First-principles data

| Compound | Symmetry | Case | Method | Remark | Result | observed |
|---|---|---|---|---|---|---|
| MnZn | Pm-3m | - | GGA-PBEsol | - | unit-cell parameter a 2.936 Å; ρ 7.892 g/cm³; average nearest-neighbor distance ⟨dNN⟩ 2.543 Å | a = 3.07 Å (diffraction) |
| TiMoN2 | P4/mmm | - | GGA-PBEsol | - | unit-cell parameter a 3.001 Å; c 4.263 Å; ρ 7.432 g/cm³; average nearest-neighbor distance ⟨dNN⟩ 2.122 Å | - |
| NaFeP2O7 | P21 | - | PBE+U | - | unit-cell parameter a 4.903 Å; cell parameter along the b axis 8.232 Å; c 7.158 Å; interaxial angle β in the conventional cell 106.9 deg | - |
| InGa3Se3S | P3m1 | +0.5% uniaxial strain parallel to [0001] | PBE+D3(BJ) | - | unit-cell parameter a 3.792 Å; c 16.13 Å; ρ 4.902 g/cm³; average nearest-neighbor distance ⟨dNN⟩ 2.482 Å; shortest Ga nearest-neighbour distance 2.447 Å; d_max from Ga to its first coordination shell 2.627 Å | - |
| Ni4TiGeO8 | F-43m | +2.25% biaxial strain in the (111) plane | GGA-PBEsol | - | unit-cell parameter a 8.297 Å; ρ 5.628 g/cm³; average nearest-neighbor distance ⟨dNN⟩ 1.887 Å; shortest Ge nearest-neighbour distance 1.806 Å; d_max from Ge to its first coordination shell 1.818 Å; lattice strain Δd/d0 of the (111) planes -2.316 % | - |
| HfZr3O8 | I4/mmm | - | r²SCAN | - | unit-cell parameter a 5.082 Å; c 10.16 Å; ρ 7.342 g/cm³; average nearest-neighbor distance ⟨dNN⟩ 2.196 Å | - |
| AgInSTe | P1 | - | GGA-PBE | - | unit-cell parameter a 7.536 Å; cell parameter along the b axis 7.544 Å; c 8.842 Å; ρ 5.318 g/cm³; average nearest-neighbor distance ⟨dNN⟩ 2.605 Å | - |
| ZrTiNi2Si4 | Pm | +3% biaxial strain in the (010) plane | LDA | - | unit-cell parameter a 5.204 Å; cell parameter along the b axis 3.692 Å; c 5.688 Å; ρ 5.604 g/cm³; average nearest-neighbor distance ⟨dNN⟩ 2.406 Å; shortest Ni nearest-neighbour distance 2.315 Å | - |
| BaCrSb2 | I4/mmm | - | GGA-PBEsol | - | unit-cell parameter a 4.308 Å; c 24.58 Å; ρ 6.303 g/cm³; average nearest-neighbor distance ⟨dNN⟩ 2.979 Å; shortest Cr nearest-neighbour distance 2.696 Å; d_max from Cr to its first coordination shell 3.046 Å | - |
| TiTaCo2Al8 | Imm2 | (001) biaxial strain, ε = +1% | GGA-PBEsol | - | unit-cell parameter a 4.091 Å; cell parameter along the b axis 6.904 Å; c 12.27 Å; ρ 5.393 g/cm³; average nearest-neighbor distance ⟨dNN⟩ 2.591 Å; shortest Ti nearest-neighbour distance 2.645 Å | - |
| CoNiCu2 | P4mm | - | GGA-PBEsol | - | unit-cell parameter a 2.476 Å; c 7.076 Å; ρ 9.369 g/cm³; average nearest-neighbor distance ⟨dNN⟩ 2.441 Å | - |
| PbSnSTe | Pmmn | -1.2% uniaxial strain parallel to [001] | GGA-PBE | - | unit-cell parameter a 4.395 Å; cell parameter along the b axis 6.251 Å; c 8.667 Å; ρ 6.773 g/cm³; average nearest-neighbor distance ⟨dNN⟩ 2.993 Å; shortest S nearest-neighbour distance 2.899 Å | - |
| Ta2O5 | C2/m | (100) biaxial strain, ε = -1% | GGA-PBE | - | unit-cell parameter a 8.698 Å; cell parameter along the b axis 6.668 Å; c 5.889 Å; ρ 5.733 g/cm³; average nearest-neighbor distance ⟨dNN⟩ 1.885 Å; shortest O nearest-neighbour distance 1.864 Å | unstrained Ta2O5 (phase not stated): density = 8.2 g/cm³ (printed as specific gravity) |
| rock-salt HfN | - | - | LDA | - | unit-cell parameter a 4.464 Å; ρ 14.38 g/cm³; average nearest-neighbor distance ⟨dNN⟩ 2.232 Å; shortest N nearest-neighbour distance 2.232 Å; d_max from N to its first coordination shell 2.232 Å | a = 4.527 Å (powder X-ray diffraction), density = 13.84 g/cm³ (fcc, theoretical density) |
| W3MoSe8 | Pmm2 | +2% biaxial strain in the (010) plane | PBE+D3(BJ) | - | unit-cell parameter a 3.343 Å; cell parameter along the b axis 12.66 Å; c 5.790 Å; ρ 8.669 g/cm³; average nearest-neighbor distance ⟨dNN⟩ 2.544 Å; shortest Mo nearest-neighbour distance 2.541 Å | - |
| Na2La2Si3O10 | I4/mmm | -2.4% biaxial strain in the (001) plane | r²SCAN | - | unit-cell parameter a 3.443 Å; c 29.99 Å; ρ 5.307 g/cm³; average nearest-neighbor distance ⟨dNN⟩ 1.877 Å; shortest Na nearest-neighbour distance 2.300 Å; d_max from Na to its first coordination shell 2.452 Å | - |
| Cu2ZnSnSe4 | I-42m | at 4 GPa | r²SCAN | - | unit-cell parameter a 5.588 Å; c 11.21 Å; ρ 5.947 g/cm³; average nearest-neighbor distance ⟨dNN⟩ 2.394 Å | Cu2ZnSnSe4 (stannite, I-42m) at ambient pressure: a = 5.681, c = 11.34 Å (300 K), density = 5.67 g/cm³ (298 K) |
| Sr2ZrRuO6 | I4/m | - | GGA-PBE | - | unit-cell parameter a 5.699 Å; c 8.164 Å; ρ 5.805 g/cm³; average nearest-neighbor distance ⟨dNN⟩ 2.137 Å; shortest Zr nearest-neighbour distance 2.082 Å; d_max from Zr to its first coordination shell 2.086 Å | - |
| Na2MnCl4 | Pbam | -1.5% uniaxial strain parallel to [001] | GGA-PBE | - | unit-cell parameter a 6.976 Å; cell parameter along the b axis 12.14 Å; c 3.814 Å; ρ 2.495 g/cm³; average nearest-neighbor distance ⟨dNN⟩ 2.619 Å; shortest Mn nearest-neighbour distance 2.509 Å | Na2MnCl4 (Pbam): a = 6.93, b = 11.86, c = 3.86 Å (diffraction, on the paper's own axes); unstrained Na2MnCl4 (Sr2PbO4 type, Pbam): density = 2.54 g/cm³ (single crystal, X-ray density) |
| NbW3Se8 | Imm2 | -1.5% uniaxial strain along [001] | PBE+D3(BJ) | - | unit-cell parameter a 3.328 Å; cell parameter along the b axis 25.37 Å; c 5.659 Å; ρ 8.870 g/cm³; average nearest-neighbor distance ⟨dNN⟩ 2.534 Å; shortest W nearest-neighbour distance 2.523 Å | - |
| ScAlN2 | P3m1 | -1.5% biaxial strain in the (0001) plane | GGA-PBE | - | unit-cell parameter a 3.291 Å; c 5.287 Å; ρ 3.348 g/cm³; average nearest-neighbor distance ⟨dNN⟩ 1.947 Å; shortest Al nearest-neighbour distance 1.895 Å; d_max from Al to its first coordination shell 1.974 Å | - |
| ScIn3O6 | R3 | -3% uniaxial strain parallel to [0001] | GGA-PBEsol | - | unit-cell parameter a 5.508 Å; c 14.07 Å; ρ 6.542 g/cm³; average nearest-neighbor distance ⟨dNN⟩ 2.100 Å; shortest In nearest-neighbour distance 2.122 Å; d_max from In to its first coordination shell 2.267 Å | - |
| chalcopyrite AgGaS2 | I-42d | I-42d before relaxation | GGA-PBE | - | unit-cell parameter a 5.772 Å; c 10.62 Å; ρ 4.540 g/cm³; average nearest-neighbor distance ⟨dNN⟩ 2.378 Å; minimum nearest-neighbour distance for Ag 2.563 Å | a = 5.755, c = 10.28 Å (chalcopyrite, 298 K), density = 4.72 g/cm³ (chalcopyrite, X-ray) |
| Mg3Zn2O5 | R-3m | - | GGA-PBEsol | - | unit-cell parameter a 3.000 Å; c 36.53 Å; ρ 4.962 g/cm³; average nearest-neighbor distance ⟨dNN⟩ 2.109 Å | - |
| hexagonal BaTiO3 | - | (0001) biaxial strain, ε = -3% | GGA-PBE | - | unit-cell parameter a 5.601 Å; c 14.30 Å; ρ 5.977 g/cm³; average nearest-neighbor distance ⟨dNN⟩ 2.133 Å; shortest O nearest-neighbour distance 1.947 Å; d_max from O to its first coordination shell 2.003 Å | unstrained BaTiO3 (hexagonal, P63/mmc): a = 5.735, c = 14.05 Å, density = 5.806 g/cm³ |
| simple cubic Sb | - | - | GGA-PBE | - | unit-cell parameter a 3.111 Å | a = 3.16 Å (diffraction) |
| LiW2O4 | Fd-3m | under 6 GPa pressure | GGA-PBEsol | - | unit-cell parameter a 8.220 Å; ρ 10.49 g/cm³; average nearest-neighbor distance ⟨dNN⟩ 1.843 Å; shortest O nearest-neighbour distance 1.752 Å; d_max from O to its first coordination shell 1.752 Å; dilatation ΔV/V -2.849 % | - |
| monoclinic InGaO3 | C2/m | -0.5% uniaxial strain along [010] | GGA-PBEsol | - | unit-cell parameter a 13.03 Å; cell parameter along the b axis 3.217 Å; c 6.021 Å; ρ 6.253 g/cm³; average nearest-neighbor distance ⟨dNN⟩ 1.901 Å; shortest Ga nearest-neighbour distance 1.829 Å | - |
| FeSe | Cmme | at 4 GPa | rev-vdW-DF2 | - | unit-cell parameter a 5.008 Å; cell parameter along the b axis 5.110 Å; c 5.266 Å; ρ 6.645 g/cm³; average nearest-neighbor distance ⟨dNN⟩ 2.312 Å; shortest Fe nearest-neighbour distance 2.312 Å | FeSe (Cmme): a = 5.309, b = 5.331, c = 5.487 Å (50 K, neutron powder diffraction, on the paper's own axes); FeSe (P4/nmm) at ambient pressure: density = 6.7 g/cm³ (300 K) |
| YPd3N2I2 | Cc | - | GGA-PBE | - | unit-cell parameter a 11.08 Å; cell parameter along the b axis 11.55 Å; c 5.925 Å; ρ 6.170 g/cm³; average nearest-neighbor distance ⟨dNN⟩ 2.207 Å; interaxial angle β in the conventional cell 101.6 deg | - |
| Ba2ZrTiO6 | Fm-3m | - | GGA-PBE | - | unit-cell parameter a 8.242 Å; ρ 6.048 g/cm³; average nearest-neighbor distance ⟨dNN⟩ 2.197 Å; shortest O nearest-neighbour distance 2.003 Å; d_max from O to its first coordination shell 2.118 Å | - |
| NiBr2 | P42/mnm | - | rev-vdW-DF2 | doubtful: a missing or small moment may come from starting with too little spin, or none | unit-cell parameter a 6.001 Å; c 3.636 Å; ρ 5.543 g/cm³; average nearest-neighbor distance ⟨dNN⟩ 2.430 Å; minimum nearest-neighbour distance for Ni 2.430 Å | NiBr2 (R-3m): density = 5.1 g/cm³ |